DFT results

Formula & Space group & System & Theory & Remark & Result & measured \\
\hline
beta-MnO2 & P42/mnm & - & vdW-DF & not the ground state & magnetization M 1.00 μ_B/atom & - \\
α-Si$_{3}$N$_{4}$ & P31c & - & DFT-PBEsol & - & electron effective mass m* 0.69 mₑ & Si3N4 (amorphous): electron mass 0.5 m_e (film, approximate value) \\
B2 MgSc & Pm-3m & started as CsCl type & PET-OMat-S (machine-learned potential) & - & relative energy E$_{rel}$ vs. the CuPt-type polymorph -56.49 meV per atom & - \\
ordered Si$_{0.5}$Ge$_{0.5}$ & P$\bar{3}$m1 & under biaxial strain of +2.4% in the (0001) plane & DFT-PBEsol & without LO-TO splitting & highest-frequency Γ mode without LO–TO splitting 469 cm-1 & Si0.5Ge0.5 (diamond-type random alloy, Fd-3m): highest zone-centre phonon 490 cm⁻¹ (film, 300 K, Raman scattering) \\